formula, space group, system, theory, result, observed
NiHf3Ge2, No. 62, -, r2SCAN meta-GGA, a 10.63 Å; lattice parameter b 3.860 Å; cell parameter along the c axis 10.31 Å; ρ_calc 11.60 g/cm^3; average nearest-neighbor distance ⟨dNN⟩ 2.512 Å; shortest interatomic distance 2.354 Å, -
In7Te10, No. 155, -, HSE06 hybrid DFT, a 15.33 Å; cell parameter along the c axis 19.20 Å, "a = 14.873, c = 18.91 Å (diffraction)"
VZrHf2N4, No. 160, -, r2SCAN meta-GGA, a 3.169 Å; cell parameter along the c axis 30.38 Å; ρ_calc 10.47 g/cm^3; average nearest-neighbor distance ⟨dNN⟩ 2.202 Å; shortest interatomic distance 2.129 Å, -
VMgO2, No. 12, "Sr substitutional on Mg, substitution level 1/8", r2SCAN meta-GGA, a 5.181 Å; lattice parameter b 3.083 Å; cell parameter along the c axis 5.340 Å; average nearest-neighbor distance at the 6-coordinate dopant site 2.320 Å; change in average atomic volume 4.998 %, -
Au2Ca4Ge, No. 166, "Na substitutional on Ca (5-fold site), dopant: Na, 6.25%", r2SCAN meta-GGA, a 5.054 Å; cell parameter along the c axis 25.09 Å; average nearest-neighbor distance at the 5-coordinate dopant site 3.148 Å; change in average atomic volume -0.734 %, -
Nb, Im-3m, "Lu substituting for Nb, 1 in 32", DFT (PBEsol), a 3.285 Å; average nearest-neighbor distance at the 8-coordinate dopant site 2.927 Å; change in average atomic volume 1.122 %, -
ordered Ga0.75Al0.25As, No. 4, "Cd substitutional on Ga (site 3 of 3), substitution level 1/12", r2SCAN meta-GGA, a 6.989 Å; lattice parameter b 6.982 Å; cell parameter along the c axis 6.982 Å; average nearest-neighbor distance at the 4-coordinate dopant site 2.641 Å; change in average atomic volume 0.886 %, -
ordered Hf0.25Zr0.25Ti0.5N, No. 99, "Nb substitutional on Ti (site 2 of 2), substitution level 1/8", r2SCAN meta-GGA, a 3.134 Å; cell parameter along the c axis 8.855 Å; average nearest-neighbor distance at the 6-coordinate dopant site 2.255 Å; change in average atomic volume 0.622 %, -
β-HgS, No. 216, "Pb substitutional on Hg, dopant: Pb, 6.25%", r2SCAN meta-GGA, a 5.965 Å; average nearest-neighbor distance at the 4-coordinate dopant site 2.810 Å; change in average atomic volume 1.876 %, -
TaTi7C4, No. 160, "W substitutional on Ta, substitution level 1/4", r2SCAN meta-GGA, a 6.099 Å; cell parameter along the c axis 14.90 Å; average nearest-neighbor distance at the 3-coordinate dopant site 2.089 Å; change in average atomic volume -0.731 %, -
Al2Ca2O5, No. 69, "Zn substitutional on Al (4-fold site), substitution level 1/8", r2SCAN meta-GGA, a 7.413 Å; lattice parameter b 7.561 Å; cell parameter along the c axis 14.68 Å; average nearest-neighbor distance at the 4-coordinate dopant site 1.964 Å; change in average atomic volume 0.503 %, -
ordered AgIn0.5Ga0.5SeTe, No. 5, -, r2SCAN meta-GGA, a 8.865 Å; lattice parameter b 11.92 Å; cell parameter along the c axis 6.198 Å, -